Computed values

InAl<sub>2</sub>Sb<sub>3</sub> in I-4m2, neutral In antisite on the Al site, 30-atom simulation cell, with respect to the elemental phases / PBEsol / defect formation enthalpy ΔH<sub>f</sub>: 0.08 eV
Hf3Sb in P63/mmc / PBE / calculated band-gap energy: 0.00 eV
MgZnCl<sub>4</sub> in P2/m / GLLB-SC / conduction-band effective mass: 0.57 m0
TaNb<sub>2</sub>N<sub>3</sub> in P-6m2, neutral N vacancy (next to 6 Nb), 24-atom simulation cell, with respect to the elemental phases / PBEsol / defect formation enthalpy ΔH<sub>f</sub>: 4.88 eV
Co<sub>3</sub>PdSi<sub>4</sub> in R3, neutral Co antisite on the Pd site, 32-atom simulation cell, with respect to the elemental phases / PBE (remark: doubtful: it includes the strain energy of another functional's geometry) / defect formation enthalpy ΔH<sub>f</sub>: -1.30 eV
1T-HfS<sub>2</sub> in P-3m1, freestanding sheet, 1-layer slab / optB88-vdW (remark: doubtful: it includes the strain energy of another functional's geometry) / formation energy: -1.73 eV atom⁻¹
L10 FePt, (110) slab, thickness t = 7.6 Å / LDA (VWN) / density of states within about 0.2 eV of the Fermi energy: 1.149 states/eV per atom / maximum site-projected spin moment: 3.023 μB
PbSb2O6-type SrSb<sub>2</sub>O<sub>6</sub>, (10-11) slab, thickness t = 3.5 Å / HSE06@PBE / conduction band minimum below the vacuum level: 4.20 eV
CsKF2 in P4/mmm / r2SCAN / average volume per atom: 23.7 Å^3/atom
GeCSi<sub>2</sub>O<sub>8</sub> in P3 / PBE / conduction-band effective mass: 0.82 m0
Ga2NP in P3m1, (11-20) surface, 7.0 Å film / PET-OMat-S (machine-learned potential) / surface energy σ: 0.33 J/m²
B11 ZrAg, (110) slab, thickness t = 4.9 Å / rev-vdW-DF2 / density of states within about 0.2 eV of the Fermi energy: 1.159 states/eV per atom
Si3As4 in P-43m, neutral H interstitial, 28-atom cell, Si-rich / LAK (remark: doubtful: it includes the strain energy of another functional's geometry) / defect formation enthalpy ΔH<sub>f</sub>: 1.85 eV
Pb<sub>2</sub>SSe in P4mm / LDA (remark: doubtful: it includes the strain energy of another functional's geometry) / formation energy: -0.52 eV atom⁻¹
ZnSe, (10-10) film, about 10 Å thick, with Te for the outermost Se / PBE0@PBE / calculated band-gap energy: 2.65 eV
CoNiSi<sub>4</sub> in R-3m / PBE (remark: doubtful: it includes the strain energy of another functional's geometry) / formation energy: -0.38 eV atom⁻¹
TiNbO<sub>4</sub> in Cmmm / PBEsol / average volume per atom: 11.0 Å^3/atom
CaN2 in I4/mmm / LDA (remark: doubtful: it includes the strain energy of another functional's geometry) / formation energy: -0.90 eV atom⁻¹
AlIn in P4/mmm / PBE / length of lattice vector a: 3.207 angstrom / unit-cell parameter c: 4.288 angstrom / volumetric mass density: 5.340 g/cm^3 / average nearest-neighbor distance ⟨d<sub>NN</sub>⟩: 3.121 angstrom / shortest interatomic distance d<sub>min</sub>: 3.121 angstrom
InAlAsSb in P3m1 / LDA / length of lattice vector a: 4.261 angstrom / unit-cell parameter c: 7.083 angstrom
HfSeTe in Cm, sheet, 2 layers / LDA (remark: doubtful) / work function Φ: 5.09 eV
Zr<sub>2</sub>AlC MAX phase, neutral Zr antisite on the Al site, 32-atom simulation cell, with respect to the elemental phases / PET-OMat-S (machine-learned potential) / defect formation enthalpy ΔH<sub>f</sub>: 1.02 eV
vacancy-ordered double perovskite Rb<sub>2</sub>SnBr<sub>6</sub>, (111) slab, thickness t = 12.3 Å / rSCAN / conduction band minimum below the vacuum level: 4.83 eV
Fe<sub>3</sub>CoIr<sub>3</sub>In in Pmmm / PBEsol / formation energy: 0.11 eV atom⁻¹
C40 TaSi<sub>2</sub>, (0001) slab, thickness t = 6.6 Å / r2SCAN+rVV10 / density of states within about 0.2 eV of the Fermi energy: 0.763 states/eV per atom
LaY<sub>2</sub>LuO<sub>6</sub> in P3m1, (11-20) slab, thickness t = 5.5 Å / PBEsol / ionization potential: 4.07 eV
Cs3ZnBr5 in I4/mcm / PBEsol / length of lattice vector a: 9.537 angstrom / unit-cell parameter c: 15.00 angstrom [observed: a = 9.633, c = 15.141 Å (X-ray diffraction)]
PtNi<sub>2</sub>CuAl<sub>6</sub> in P3m1, (11-20) slab, thickness t = 6.1 Å / r2SCAN+rVV10 / work function Φ: 4.82 eV
Ti<sub>2</sub>VC<sub>2</sub>N in I4mm / PET-MAD-S 1.6 (machine-learned potential) / lowest q = 0 optical phonon frequency ν<sub>opt</sub> (minus sign if imaginary): 177.8 1/cm
Mg3ZnO4 in Pmm2, In substituting for Zn, under +0.75% of biaxial strain in the (010) plane ({0001} on the underlying hexagonal axes), 1 in 4 / LDA / calculated largest eigenvalue gap in the neighborhood of the Fermi level: 1.598 eV / calculated highest occupied to lowest unoccupied eigenvalue gap: 0.000 eV
B2 KI, (110) slab, thickness t = 9.2 Å / r2SCAN+D4 / conduction band minimum below the vacuum level: 1.54 eV [observed: KI (Fm-3m): electron affinity = 1.1 eV]
orthorhombic PtSi, (010) slab, thickness t = 5.4 Å / LDA (remark: doubtful: it includes the strain energy of another functional's geometry) / surface energy σ: 1.77 J/m²